{"compound": "CsCl-type CdLa", "space_group": "Pm-3m", "method": "BEEF-vdW", "remark": "without LO-TO splitting", "highest Γ-point phonon frequency [1/cm]": 95}
{"compound": "dicalcium cuprate", "space_group": "Immm", "method": "PBEsol", "remark": "without LO-TO splitting", "highest Γ-point phonon frequency [1/cm]": 655, "measured": "highest zone-centre phonon 670 cm⁻¹ (powder, FTIR transmission)"}
{"compound": "Ag-Zn-Ga compound Ag4Zn2Ga", "space_group": "Cmmm", "method": "OFR2", "density of states N(E) averaged over approximately E_F ± 0.2 eV [states/eV per atom]": 0.316}
{"compound": "SnPbGe3Si3", "space_group": "Pm", "system": "+0.8% biaxial strain in the (001) plane", "method": "PBEsol", "longest Ge bond length in the first coordination shell [angstrom]": 2.672, "out-of-plane strain normal to (001) [%]": -0.549}
{"compound": "indium gallium antimonide (InGa3Sb4)", "space_group": "Pmm2", "method": "PBEsol", "transverse wave speed c_T in a polycrystalline solid [km/s]": 2.216, "θ_D from the mean sound velocity [K]": 236.1}
{"compound": "spinel MgV2O4", "space_group": "Fd-3m", "system": "-1.6% uniaxial strain along [001]", "method": "r2SCAN", "remark": "not the ground state", "density of states N(E) averaged over approximately E_F ± 0.4 eV [states/eV per atom]": 0.487, "spin polarization near E_F [%]": 99.66, "largest atomic spin magnetic moment [μB]": 1.646, "total energy per atom referenced to zero strain [meV per atom]": 0.094, "uniaxial stress (tension positive) [GPa]": 0.121, "measured": "MgV2O4 (Fd-3m): ordered moment 0.47 μB (for V, the component along c, at a low temperature, by neutron diffraction, on a single crystal)"}
{"compound": "lithium zirconium ruthenium antimonide (LiZrRuSb)", "space_group": "F-43m", "method": "LDA (VWN)", "electron band mass [mₑ]": 0.53}
{"compound": "NaLi2AgI4", "space_group": "I-42m", "method": "MACE-MPA-0 (machine-learned potential)", "mean atomic volume [Å³ per atom]": 37.4}
{"compound": "Ag-Au-Sn compound AgAuSn", "space_group": "I4mm", "method": "PBEsol", "intraband plasma energy for polarisation parallel to the c axis [eV]": 5.445, "bulk resistivity × MFP, directional mean [10⁻¹⁶ Ω m²]": 12.11, "ρ_0λ within the basal plane [10⁻¹⁶ Ω m²]": 10.47, "bulk resistivity × MFP, c direction [10⁻¹⁶ Ω m²]": 17.63, "energy per atom referenced to the F-43m structure [meV per atom]": -11.85, "Hill-averaged Poisson ratio": 0.402}
{"compound": "RbAgPtF6", "space_group": "P312", "method": "LDA", "mean atomic volume [Å³ per atom]": 17.4}
{"compound": "Ta2PdS4Se2", "space_group": "C2/m", "method": "rVV10", "density of states N(E) averaged over approximately E_F ± 0.2 eV [states/eV per atom]": 0.167, "G_Hill [GPa]": 21.65, "Young's modulus (Voigt–Reuss–Hill average) [GPa]": 55.91, "Hill-averaged Poisson ratio": 0.291}
{"compound": "tin vanadium sulfide (SnVS4)", "space_group": "P2/m", "method": "BEEF-vdW", "remark": "doubtful: it relaxed to a cell whose proportions differ from the given one's by over 8%", "computed bandgap [eV]": 0.00}
{"compound": "Cd5S3Te2", "space_group": "I-4m2", "system": "-2.25% [001] uniaxial strain, lateral dimensions fixed", "method": "revPBE0", "computed minimum vertical band gap [eV]": 2.185}
{"compound": "Y6C3Se2S", "space_group": "C2/m", "system": "1.5 GPa", "method": "MACE-MPA-0 (machine-learned potential)", "remark": "without LO-TO splitting", "highest Γ-point phonon frequency [1/cm]": 420}
{"compound": "AlIn3P3As", "space_group": "Amm2", "method": "HSE06", "computed minimum vertical band gap [eV]": 1.680}
{"compound": "Al3BAs4", "space_group": "Pmm2", "system": "in the unit cell of Al3BP4", "method": "M05", "computed minimum vertical band gap [eV]": 2.213}
{"compound": "La-Zn-Cu compound La2ZnCu", "space_group": "Amm2", "method": "LDA", "formation enthalpy [eV atom⁻¹]": -0.15}
{"compound": "NaLi5Br2I4", "space_group": "Cmmm", "method": "r2SCAN", "hole effective mass (harmonic mean over directions) [mₑ]": 0.961, "highest Γ-point phonon frequency of the simulation cell [1/cm]": 263.5}
{"compound": "tellurium(VI) oxide", "space_group": "Pnnm", "method": "optB86b-vdW", "mean atomic volume [Å³ per atom]": 12.1, "measured": "TeO3 (R-3c): volume 11.27 Å³/atom (diffraction)"}
{"compound": "IrPt", "space_group": "P4/nmm", "method": "r2SCAN", "θ_D from the mean sound velocity [K]": 333.3}
{"compound": "PtSrSeO6", "space_group": "P312", "method": "BEEF-vdW", "hole effective mass (harmonic mean over directions) [mₑ]": 4.072, "G_Hill [GPa]": 47.93, "Young's modulus (Voigt–Reuss–Hill average) [GPa]": 124.1, "c11 [GPa]": 218.5, "c12 [GPa]": 103.7}
{"compound": "CdAl4As4S", "space_group": "R3m", "system": "-1% biaxial strain in the (10-10) plane", "method": "PBEsol", "lowest Γ-point phonon frequency excluding acoustic modes (imaginary reported as negative) [1/cm]": 38.20, "average electronic part of the relative permittivity": 8.833, "static refractive index n(0) averaged over directions": 2.972}
{"compound": "HfPt2Ga", "space_group": "P63/mmc", "system": "on the lattice of TiPt2Ga", "method": "optB88-vdW", "density of states N(E) averaged over approximately E_F ± 0.2 eV [states/eV per atom]": 0.429}
{"compound": "Mg-Rh-Al compound MgRh2Al", "space_group": "P4/mmm", "method": "PBEsol", "density of states N(E) averaged over approximately E_F ± 0.2 eV [states/eV per atom]": 0.294, "average Fermi velocity [10⁵ m/s]": 7.383, "G_Hill [GPa]": 93.69, "Young's modulus (Voigt–Reuss–Hill average) [GPa]": 235.3, "c11 [GPa]": 291.1, "c12 [GPa]": 107.5}